Computed values

MoSTe in P6₃mc, No. 186 was studied in optB88-vdW, where its volume equals 22 Å³/atom.
In experiments on LaN (Fm-3m), the volume is 18.50 Å³/atom (diffraction). Within PW91, rock-salt LaN in Fm-3m is found to have a volume of 19 Å³/atom.